Simulation summary

Within PBEsol, the Nb-Mo compound NbMo3 (space group Immm) is found to have a cell volume per atom of 15.8 Å³ per atom.
ZrMo2SiC4 (space group P3m1) (-0.5% biaxial strain in the (11-20) plane) was studied in PBEsol, where its cell volume per atom equals 12.6 Å³ per atom.
Sc3In2Al2N7 (scandium indium aluminum nitride) (space group R3m) was studied in HSE06, where its cell volume per atom equals 10.8 Å³ per atom.
Within PBEsol, As4Te3 (space group R-3m) is found to have a cell volume per atom of 24.9 Å³ per atom.
In experiments on C7H9NO2S (P1) at ambient pressure, the volume is 10.14 Å³/atom (295 K, diffraction). C7H9NO2S (space group P1) (at 3 GPa) was studied in HSE06+D3, where its cell volume per atom equals 8.3 Å³ per atom.
Within MACE-MPA-0 (machine-learned potential), Li2SiTe3 (space group Imm2) is found to have a cell volume per atom of 30.2 Å³ per atom.
Experiment gives ScP (Fm-3m) a volume of 18.74 Å³/atom (diffraction). NaCl-type scandium phosphide was studied in sX-LDA, where its cell volume per atom equals 18.3 Å³ per atom.
CuAu-ordered GaP0.5As0.5 was studied in PBEsol+D3(BJ), where its cell volume per atom equals 21.2 Å³ per atom.